| formula | space group | system | method | calculated band gap [eV] | observed |
|---|---|---|---|---|---|
| thortveitite-type magnesium pyroarsenate | C2/m | (110)-oriented surface, 5.1 Å thick | HSE06@PBE | 5.32 | - |
| rhombohedral Bi2Se3 | R-3m | sheet, 2 layers | LDA (VWN) | 0.41 | Bi2Se3 (tetradymite-type, 2 quintuple layers, R-3m): optical gap 0.8 eV (few layers, film, 2 layers, optical absorption) |
| wurtzite GaSb | P63mc | (10-10) surface, 7.6 Å film | DFT-PBE | 0.56 | GaSb (P63mc): band gap 0.84 eV (nanostructure, monochromated valence EELS onset) |
| ordered KCl0.5Br0.5 | R-3m | - | DFT-PBE | 4.46 | - |